At the vdW-DF3-opt1 level, an antimony substitutional on tin in MgCo2Sn (P4/mmm, no. 123) (1 out of 8) shows a DOS near E_F (about ±0.4 eV) of 0.674 states/eV per atom.
At the GGA-PBEsol level, a neutral Pd vacancy (next to 8 Pd and 4 Ti) in TiPd6Bi (P4/mmm) (32-atom cell, from the pure elements) shows a formation enthalpy of 2.03 eV.
At the r²SCAN level, the SrRhCoSi2 (100) surface (I-4m2, no. 119) (4.0 Å slab) shows a nearest-neighbor distance averaged over all atoms of 2.427 Å, a distance between the top and bottom atomic planes of the slab of 2.235 Å and a min. internuclear distance of 2.242 Å.
At the HSE level, a bismuth substitutional on tellurium in Cs2PdSeTe (Cm, no. 8) (1 out of 7) shows a substitution energy E_sub of 1.77 eV.
According to optPBE-vdW, a (010) surface slab of strontium metatantalate (thickness: approx. 8 Å, indexing: ordered cell, substitution: V for outermost Ta) has a valence band maximum below the vacuum level of 6.72 eV.
At the r²SCAN level, the Sc2AuGa3 (11-20) surface (P3m1, no. 156) (6.5 Å slab) shows a surface energy per unit area of 1.46 J/m².
At the HSE level, the (110) surface of Nb2IrPd (P4/mmm) (4.0 Å film) (remark: doubtful) shows a DOS near E_F (about ±0.2 eV) of 0.918 states/eV per atom.
At the DFT-LDA level, an antimony substitutional on germanium (site 2 of 3) in Ge5Te6 (C2/m, no. 12) (1 out of 15) (remark: doubtful: it includes the strain energy of another functional's geometry) shows a substitution energy E_sub of 0.00 eV.
At the HSE level, a beryllium substitutional on tin in columbite-type stannic oxide (1 out of 8) (remark: doubtful) shows a calculated largest eigenvalue gap in the neighborhood of the Fermi level of 2.075 eV. When SnO2 (Pbcn) is measured, the band gap is 3.74 eV (film, optical transmission).
At the HSE level, the BeTl2GeTe4 (001) surface (I-42m, no. 121) (13.1 Å slab) shows a valence band maximum below the vacuum level of 5.08 eV.
At the HSEsol level, the TiVO4 (010) surface (Imm2, no. 44) (5.6 Å slab) shows a net magnetization of 0.17 μ_B/atom.
At the optB88-vdW level, Ca2ScPt7P3 (I-4m2, no. 119) shows a DOS near E_F (about ±0.4 eV) of 0.327 states/eV per atom.
According to r²SCAN, P substituting for Se in YSeF (P63/mmc) (1 in 8) has a unit-cell edge length a of 3.959 Å, a lattice parameter c of 8.075 Å, an average distance from the impurity site to the 12 nearest atoms of 3.050 Å and a per-atom volume change ΔV/V_0 of -0.136 %.
At the r2SCAN+D3(BJ) level, a neutral vacancy on the tellurium sublattice (site 2 of 3) in CdZn3STe3 (Pm, no. 6) (32-site supercell) shows a calculated largest eigenvalue gap in the neighborhood of the Fermi level of 1.623 eV and a calculated HOMO-LUMO gap of 1.623 eV.
According to GGA-PBEsol, the YAu6Al (010) surface (C2/m, no. 12) (6.5 Å slab) has a nearest-neighbor distance averaged over all atoms of 2.732 Å, a distance between the top and bottom atomic planes of the slab of 4.505 Å and a min. internuclear distance of 2.570 Å.
According to LDA (VWN), the LaZrAs (100) surface (P4/nmm, no. 129) (10.4 Å slab) has a DOS near E_F (about ±0.2 eV) of 1.127 states/eV per atom.
At the PET-OMAD-S+D3(BJ) (machine-learned potential) level, an isolated sheet of HfSn2S6 (P-31m, no. 162) (thickness 1 layer) shows a cleavage energy E_cl of 0.50 J/m².
At the r²SCAN level, a neutral vacancy on the antimony sublattice (site 1 of 5) in Ga6PSb5 (Pm, no. 6) (24-atom cell, chemical potentials of the pure elements) shows a formation enthalpy of 3.01 eV.
According to mTASK, TaNbP2 (Pm) has a DOS near E_F (about ±0.4 eV) of 0.423 states/eV per atom.
According to HSE, a (110) surface slab of HfPtPb (thickness ~11 Å, Sn replacing the outermost Pb atoms) (remark: doubtful: this k-mesh is coarse for a metal) has a work function Φ of 4.38 eV.
At the GGA-PBEsol level, a neutral carbon interstitial in Zr3CN2 (P-6m2, no. 187) (36-site supercell) shows a DOS near E_F (about ±0.4 eV) of 0.272 states/eV per atom.
At the PET-MAD-S 1.6+D3(BJ) (machine-learned potential) level, the Be2HgZn3S6 (100) surface (C2, no. 5) (16.7 Å slab) shows a surface energy per unit area of 0.72 J/m².
According to HSE, ScHfPt6 (P4/mmm, no. 123) has a DOS near E_F (about ±0.4 eV) of 0.350 states/eV per atom.
According to r2SCANh, AgFe2GaTe4 (I-42m, no. 121) has a calculated largest eigenvalue gap in the neighborhood of the Fermi level of 1.605 eV, a calculated HOMO-LUMO gap of 1.605 eV and a maximum atom-resolved spin moment of 3.511 μB.